DFT results

Pt2MgGa (P4/mmm), on the lattice of Pt2AgGa by DFT (PBEsol) -> electron-phonon resistivity at 300 K 5.4 uOhm cm
O1-nickel(IV) oxide, sheared by +4.5% between the [11-20] and [0001] axes by MACE-MPA-0+D3(BJ) (machine-learned potential) (remark: doubtful: it relaxed to a cell whose proportions differ from the given one's by over 8%; without LO-TO splitting) -> top zone-centre optical mode 602 cm-1
AuGaInTi (No. 47) by DFT (PBEsol) -> cell volume per atom 17.2 Å³ per atom
brownmillerite In2O5Sr2, +2.4% equibiaxial strain in (100) by DFT (r2SCAN) -> cell volume per atom 16.0 Å³ per atom [experiment: unstrained In2O5Sr2 (Ima2): volume = 15.46 Å³/atom (diffraction)]
B2Mn2Rh (No. 65), sheared by +4.5% between the [010] and [001] axes by SevenNet-0 (machine-learned potential) -> lowest ω_opt(Γ) (< 0 if imaginary) 75.60 cm-1
LuSe4Ta (No. 13) by DFT (r2SCAN) -> cell volume per atom 24.5 Å³ per atom
GaInS2 (No. 140) by DFT (LDA) -> cell volume per atom 21.5 Å³ per atom
wurtzite cadmium(II) selenide (No. 186), -1% equibiaxial strain in (10-10) by DFT (PBEsol) -> lowest ω_opt(Γ) (< 0 if imaginary) 27.47 cm-1, mean κ_lat (T = 300 K) 6.800 W/(m·K), basal-plane (⊥ c) lattice thermal conductivity at room temperature 6.574 W/(m·K), lattice thermal conductivity parallel to c (300 K) 7.253 W/(m·K), isotopically pure lattice thermal conductivity κ_pure at room temperature, averaged over x, y and z 6.985 W/(m·K) [experiment: unstrained CdSe (P63mc): thermal conductivity = 0.063 W/(cm K) (300 K); unstrained CdSe (hexagonal, point group 6mm, P63mc): thermal conductivity = 6.2 W/(m K) (single crystal, in the basal plane, 293 K), thermal conductivity = 6.9 W/(m K) (single crystal, along c, 293 K)]
C5H3ClN2O2 (No. 1), external pressure of 2 GPa by HSE06+D3(BJ) (remark: without LO-TO splitting) -> top zone-centre optical mode 3262 cm-1
CoO6PbRu (No. 149), external pressure of 6 GPa by DFT (r2SCAN) -> computed electronic band gap 0.00 eV
nickel(II) orthosilicate spinel by hybrid DFT (HSE06) (remark: without LO-TO splitting) -> top zone-centre optical mode 845 cm-1 [experiment: highest zone-centre phonon = 848 cm⁻¹ (Raman)]
germanium oxide (No. 141) by DFT (LDA) -> cell volume per atom 10.1 Å³ per atom [experiment: GeO2 (P42/mnm): volume = 9.20 Å³/atom (diffraction)]
orthorhombic copper germanium selenide, +1% equibiaxial strain in (010) by DFT (PBEsol) (remark: without LO-TO splitting) -> top zone-centre optical mode 261 cm-1
Br3ClH3I2Y3 (No. 8), keeping the Ac3H3I2ClBr3 lattice by HISS+SOC -> computed minimum direct band gap 4.668 eV
NaRhTe2 (No. 166) by PET-OMat-S (machine-learned potential) -> Hill-averaged shear modulus G_H 13.71 GPa, E_VRH 35.79 GPa, C11 83.59 GPa, C12 33.81 GPa, C13 22.66 GPa, C33 22.50 GPa
Sc2TiMnAu8 (I4/mmm) by PET-OMat-S (machine-learned potential) -> formation energy per atom -0.56 eV/atom